Simulation summary

compound	space group	case	theory	result	observed
Ti10GeSb6	P-31m	-	r²SCAN	G-modulus 66 GPa; elastic modulus 167 GPa	-
LiCuTe	P4/nmm	-	r²SCAN	net magnetization 0.0 μB/atom	-
Rb3AuGe4	Pmmn	-	r²SCAN	formation energy from the elements -0.3 eV/atom	-
HfZr5N6	P63/mcm	-	GGA-PBEsol	ρ 8.47 g/cm^3; decomposition energy (negative if stable) 0 meV/atom; density of states at the Fermi level 0.11 per eV per atom	-
Zr3Zn	Pm-3m	-	the RPA on formation and cohesion (on r²SCAN's orbitals)	cohesive energy in the random-phase approximation 4.84 eV/atom	-
PaCF	R-3m	-	the RPA on the bulk modulus (on r²SCAN's orbitals)	B_RPA 161 GPa	-
GdNi3	R-3m	-	r²SCAN	incompressibility 139 GPa	-
rhombohedral LaFeO3	-	-	HSE	formation energy from the elements -2.7 eV/atom	LaFeO3 (Pnma): formation enthalpy = -1351 kJ/mol, or -2.801 eV/atom (compiled experimental thermochemistry)
Ca2BeN2	I4/mmm	-	the RPA on formation and cohesion (on r²SCAN's orbitals)	formation energy in the random phase approximation -1.07 eV/atom; cohesive energy in the random-phase approximation 4.24 eV/atom	-
HfTaV4	F-43m	-	r²SCAN	ρ 10.02 g/cm^3; decomposition energy (negative if stable) 48 meV/atom; cohesive energy 5.52 eV/atom; density of states at the Fermi level 1.48 per eV per atom	-
LiCo4As12	Im-3	-	r²SCAN	ρ 6.76 g/cm^3; decomposition energy (negative if stable) 43 meV/atom; cohesive energy 3.50 eV/atom; density of states at the Fermi level 0.41 per eV per atom	-
Ag3Au5	Cmmm	(111) surface	r²SCAN	surface energy γ 1.0 J m-2	-
Ca3SbBO3	P63/mmc	-	diffusion Monte Carlo on cohesion (with LDA's fixed nodes)	diffusion Monte Carlo cohesive energy 5.40 eV/atom	-
ordered In0.5Al0.5N	Pmc21	-	r²SCAN	incompressibility 172 GPa	-
LaRuSn2	Cmcm	-	r²SCAN	G-modulus 37.3 GPa; elastic modulus 98 GPa	-
NaLaMgH6	P3	-	r²SCAN	formation energy from the elements -0.4 eV/atom	-